| Formula | Symmetry | System | Method | Result | experimental value |
|---|---|---|---|---|---|
| monoclinic SnGeSi10 | Cm, no. 8 | ε_biax = -2.4% in the (010) plane | PBE | length of lattice vector a 20.05 Å; b-axis length 4.000 Å; unit-cell parameter c 6.674 Å; mass per unit volume 3.108 g/cm³; mean nearest-neighbor separation 2.344 Å; min. Sn–1NN distance 2.506 Å | - |
| HfZr4N5 | R-3m | - | PBE | length of lattice vector a 3.237 Å; unit-cell parameter c 39.81 Å; mass per unit volume 8.457 g/cm³; mean nearest-neighbor separation 2.281 Å; min. Hf–1NN distance 2.258 Å; maximum distance from Hf to its first-shell neighbors 2.258 Å | - |
| Fe5Co2Pt2Ni | P4/mmm | - | PBEsol | length of lattice vector a 2.664 Å; unit-cell parameter c 16.81 Å; mass per unit volume 11.78 g/cm³; mean nearest-neighbor separation 2.483 Å | - |
| trigonal GaAl5N6 | P3m1, no. 156 | - | PBEsol | length of lattice vector a 3.110 Å; unit-cell parameter c 15.23 Å; mass per unit volume 3.757 g/cm³; mean nearest-neighbor separation 1.897 Å | - |
| monoclinic GaVC2 | Cm, no. 8 | ε_biax = +4.5% in the (001) plane | PBEsol | length of lattice vector a 27.12 Å; b-axis length 3.426 Å; unit-cell parameter c 5.334 Å; mass per unit volume 4.860 g/cm³; mean nearest-neighbor separation 1.920 Å; min. Ga–1NN distance 2.018 Å | - |
| tetragonal KLiH2S2 | P-4m2, no. 115 | at p = 8 GPa | PBEsol | length of lattice vector a 5.052 Å; unit-cell parameter c 3.372 Å; mass per unit volume 2.164 g/cm³; mean nearest-neighbor separation 1.788 Å | - |
| PtPdSi2 | P21/m | - | PBE | length of lattice vector a 5.621 Å; b-axis length 3.576 Å; unit-cell parameter c 6.059 Å; mass per unit volume 9.754 g/cm³; mean nearest-neighbor separation 2.446 Å; β (conventional cell) 90.16 deg | - |
| In2PAs | Pmm2 | - | PBEsol | length of lattice vector a 4.234 Å; b-axis length 4.234 Å; unit-cell parameter c 17.92 Å; mass per unit volume 5.202 g/cm³; mean nearest-neighbor separation 2.581 Å; min. P–1NN distance 2.561 Å | - |
| orthorhombic YZr2Ni3Al3 | Imm2, no. 44 | ε_biax = -2.4% in the (001) plane | PBE | length of lattice vector a 6.960 Å; b-axis length 11.80 Å; unit-cell parameter c 7.145 Å; mass per unit volume 5.982 g/cm³; mean nearest-neighbor separation 2.570 Å; min. Ni–1NN distance 2.412 Å | - |
| monoclinic SnGeSi | C2/m, no. 12 | ε_biax = -0.5% in the (001) plane | PBEsol | length of lattice vector a 13.72 Å; b-axis length 4.097 Å; unit-cell parameter c 5.909 Å; mass per unit volume 4.839 g/cm³; mean nearest-neighbor separation 2.458 Å; min. Si–1NN distance 2.342 Å | - |
| MoPt2-type VNi2 | - | ε_biax = +0.75% in the (010) plane | PBEsol | length of lattice vector a 2.516 Å; b-axis length 3.483 Å; unit-cell parameter c 7.562 Å; mass per unit volume 8.436 g/cm³; mean nearest-neighbor separation 2.488 Å; min. Ni–1NN distance 2.485 Å | VNi2 (Immm): a = 2.559, b = 3.549, c = 7.641 Å (diffraction, on the paper's own axes) |
| rhombohedral Ge3Bi2Te6 | R3m, no. 160 | ε_biax = +1.6% in the (0001) plane | rev-vdW-DF2 | length of lattice vector a 4.346 Å; unit-cell parameter c 62.88 Å; mass per unit volume 6.788 g/cm³; mean nearest-neighbor separation 2.978 Å; min. Te–1NN distance 2.861 Å; maximum distance from Te to its first-shell neighbors 3.290 Å | unstrained Ge3Bi2Te6 (R3m): density 7.15 g/cm³ (directly measured density); unstrained Ge3Bi2Te6 (R3m): a = 4.273 Å (powder X-ray diffraction) |